Calculated properties

| Crystal | Space group | Case | Functional | Remark | Result | expt. |
|---|---|---|---|---|---|---|
| Ta3Nb3Cd3Ag | Amm2 | - | DFT-r2SCAN | - | calculated band gap 0.00 eV | - |
| ordered NiSe0.25Te0.75 | R3m | - | DFT-r2SCAN | without LO-TO splitting | highest Γ-point phonon frequency 266 cm-1 | - |
| ordered BaSe0.75Te0.25 | I4/mmm | [110] axis strained uniaxially by +0.5% | PBE0 | - | calculated minimum vertical band gap 3.309 eV | - |
| I2Br | C2 | - | rVV10 | - | atomic volume 39.4 Å3/atom | - |
| AgHg2InSe4 | I-42m | - | SevenNet-l3i5 (machine-learned potential) | - | bulk modulus B 43 GPa | - |
| LaZn3Ga | I4mm | - | DFT-PBEsol | without LO-TO splitting | highest Γ-point phonon frequency 215 cm-1 | - |
| InTe | R3m | -4.5% (0001) biaxial strain | rev-vdW-DF2 | - | calculated minimum vertical band gap 0.946 eV | unstrained InTe (tetragonal TlSe-type, I4/mcm): band gap = 0.4 eV (77 K, scanning tunnelling spectroscopy) |
| SrLaRu2Sn2 | P4mm | - | r2SCAN+SOC | - | atomic volume 25.8 Å3/atom | - |
| In2Ga2AlSb5 | R3m | - | AM05 | - | atomic volume 31.4 Å3/atom | - |
| AgInSb | Ima2 | - | PET-OMAD-S (machine-learned potential) | - | atomic volume 22.5 Å3/atom | - |
| GaAl2As3 | C2221 | in the unit cell of GaAl2P3 | DFT-HSE06 | - | calculated minimum vertical band gap 1.877 eV | - |
| MgAlInSe4 | Imma | - | DFT-HSE06 | - | electron effective mass m* 0.32 m_e | - |